Computed values

## thortveitite (Sc2Si2O7) in C2/m
r2SCAN results
static dielectric constant: 9.8

## KHgP3O9 in P212121
r2SCANh results
static dielectric constant: 6.3

## triclinic CsSb2S4 in P-1, triclinic
r2SCAN+rVV10 results
static dielectric constant: 20.1

## scheelite SrWO4 in I41/a, tetragonal
HSE06 results
static dielectric constant: 8.9
experiment: static permittivity = 7.9 (ceramic, microwave frequency)

## rhombohedral LuAl(BO3)2 in R-3, rhombohedral
HSE06 results
static dielectric constant: 10.4

## ZnAlSbTe in R3m
HSE06 results
static dielectric constant: 10.8

## tetragonal Sr3Ge2O7 in I4/mmm, tetragonal
r2SCANh results
static dielectric constant: 16.1

## rhombohedral ordered Ba0.5Sr0.5O in R-3m, rhombohedral
HSEsol results
static dielectric constant: 28.2

## Ba2CdTeO6 in R-3
r2SCANh results
static dielectric constant: 16.7

## cubic ZnTe
r2SCAN results
static dielectric constant: 10.5
experiment: static permittivity = 10.4 (cubic, 300 K)

## trigonal potassium vanadium oxide (K3V3O8) in P-3m1, trigonal
r2SCAN, with HSE06's ε∞ results
static dielectric constant: 10.7

## Mg2Zn2TeSe3 in C2
HSEsol results
static dielectric constant: 8.1

## cubic scandium gallium oxide (Sc3Ga5O12) in Ia-3d, cubic
r2SCANh results
static dielectric constant: 20.2

## La3FeO6 in Cmc21
r2SCAN, with HSE06's ε∞ results
static dielectric constant: 17.3

## BaMo2O3(PO4)(P2O7) in Cc
r2SCAN+U, with HSE06's ε∞ results
static dielectric constant: 10.9

## β-TaON
r2SCAN results
static dielectric constant: 25.2

## trigonal scandium indium oxide (Sc2In4O9) in P-3c1, trigonal
r2SCAN results
static dielectric constant: 14.1

## hexagonal ordered GaTe0.25Se0.75 in P63mc, hexagonal
r2SCAN+rVV10 results
static dielectric constant: 9.5

## tetragonal KBrO4 in I41/a, tetragonal
HSE06 results
static dielectric constant: 6.2

## tetragonal magnesium iron gallium oxide (MgFeGaO4) in P4122, tetragonal
r2SCAN, with HSE06's ε∞ results
static dielectric constant: 12.6

## A-site-ordered spinel LiInCr4S8
r2SCAN, with HSE06's ε∞ results
static dielectric constant: 9.9

## monoclinic SrHfGeO5 in C2/c, monoclinic
PBE0 results
static dielectric constant: 14.9

## Pb7Ti3O20 in Cmmm
r2SCAN results
static dielectric constant: 46.0

## orthorhombic SmAlO3
PBE0 results
static dielectric constant: 18.6
experiment: static permittivity = 19

## monoclinic gallium aluminum nitride (GaAl2N3) in Cm, monoclinic
r2SCANh results
static dielectric constant: 8.5

## monoclinic strontium niobium oxide (Sr4Nb2O9) in P21/c, monoclinic
HSE06 results
static dielectric constant: 38.3

## pyrochlore Lu2Ti2O7
r2SCAN results
static dielectric constant: 284.8

## tetragonal copper cadmium gallium telluride (CuCd2GaTe4) in I-42m, tetragonal
r2SCAN+rVV10 results
static dielectric constant: 12.1

## trigonal magnesium zinc nitride (MgZn2N2) in P-3m1, trigonal
r2SCAN results
static dielectric constant: 31.6

## chalcopyrite AgAlTe2
r2SCAN results
static dielectric constant: 9.5

## rhombohedral CdTiO3
HSE06 results
static dielectric constant: 21.2
experiment: static permittivity = 27 (powder, in the basal plane, infrared reflectance)

## monoclinic ordered Sc0.25Al0.75N in Cm, monoclinic
r2SCAN results
static dielectric constant: 9.6
experiment: Sc0.25Al0.75N (alloy, wurtzite, P63mc): static permittivity = 22 (film, along c, 300 K, capacitance-voltage)